Computed values

compound	space group	case	experimental value	theory	calculated E_gap [eV]
cubic MgLaCd2	Fm-3m, #225	-	-	DFT-HSE06	0.00
GeSiCSn	Cc	at 5 GPa	-	DFT-HSE06	0.43
rhombohedral PtTe	R-3m, #166	-	band gap 0 eV (a metal, no gap)	r2SCAN+D3(BJ)	0.00
tetragonal silver aluminium diselenide	P-4m2, #115	-	AgAlSe2 (I-42d): band gap 2.55 eV	B3PW91	2.00
monoclinic TaNb3C2Se4	Cm, #8	-	-	rVV10	0.00
tetragonal KNa3S2	P-4m2, #115	-	-	DFT-HSE06	3.38
rhombohedral scandium orthoaluminate	R3c, #161	-	-	CAM-B3LYP+SOC	9.94
orthorhombic MgRhZn	Amm2, #38	(100) plane strained biaxially by +3%, remaining dimensions unchanged	-	DFT-PBEsol	0.00
tetragonal Zn4S2SeTe	I-42m, #121	-	-	r2SCAN+rVV10	1.80
orthorhombic Hg3Zn2Te5	Imm2, #44	-	-	DFT-HSE06	0.69
hexagonal PbZnSSe	P63mc, #186	at p = 2 GPa	-	DFT-HSE06	1.08
trigonal Al3NP2	P3m1, #156	-1% equibiaxial strain in (0001)	-	DFT-HSE06	0.85